1. ordered Mg$_{0.5}$Zn$_{0.5}$O (100) surface (space group Pna2$_{1}$, #33), 14.1 Å film: BEEF-vdW theoretical bandgap energy 2.05 eV [experimental value: Mg0.5Zn0.5O (alloy, P63mc): band gap = 4.5 eV (film)]
2. Sr2Ca2In2N (space group I41/amd): HSE06 hybrid DFT theoretical bandgap energy 0.00 eV
3. Ir$_{4}$Zn$_{5}$, slab model of the (110) surface, about 11 Å thick ({100} on the underlying cubic axes), with Li for the outermost Zn: HSE06 hybrid DFT theoretical bandgap energy 0.00 eV
4. Y$_{3}$Cu$_{4}$Zn$_{2}$ (010) surface (space group C2/m, #12), 6.4 Å film: HSE06 hybrid DFT theoretical bandgap energy 0.00 eV